When the (100) surface plane of V$_{5}$Ir (Cmmm, No. 65) (t$_{film}$ = 6.4 Å) is calculated with DFT (PBEsol), the surface energy per unit area is 3.02 J/m². We ran GFN1-xTB (tight binding) on Si6CGe5 (Pm) and found that its near-Fermi-level density of states (DOS, window half-width ≈ 0.4 eV) is 0.120 states/eV per atom. When Cd at the Ag position (next to 8 Ca) in Ca$_{6}$IrAg$_{5}$ (C2/m, No. 12) (sublattice concentration 1/15) is calculated with SevenNet-l3i5 (machine-learned potential), the energy of substitution is 0.04 eV. We ran LDA (VWN) on a (0001) film of Gd2O3 (about 12 Å thick, with Se for the outermost O) and found that its magnetization M is 2.80 μB per atom. When InAlGaP2As (C2) is calculated with r2SCAN meta-GGA, the polycrystalline longitudinal sound velocity is 5.647 km s⁻¹, the transverse acoustic velocity v$_{T}$ in polycrystalline form is 3.202 km s⁻¹ and the Debye temperature Θ$_{D}$ from the average sound velocity is 373.4 K. When Pb at the Ge position in orthorhombic copper germanate (Pmma, No. 51) (sublattice concentration 1/8) is calculated with revPBE0 (remark: not the ground state), the calculated max. energy gap near E$_{F}$ is 3.013 eV, the calculated electronic gap between occupied and empty levels is 3.013 eV, the total spin moment m$_{s}$ of the cell is 8 μB and the largest on-site spin moment is 0.781 μB. When undoped CuGeO3 (orthorhombic chain germanate, Pmma) is measured, the band gap is 3.5 eV (optical absorption). When a 2D sheet of Hf$_{3}$TiS$_{4}$Se$_{4}$ is calculated with N12, the ionization potential is 5.57 eV. When the (010) surface of Cu2O3 (Fdd2) (5.9 Å film) is calculated with r²SCAN+D3(BJ), the surface energy per unit area is 1.56 J/m².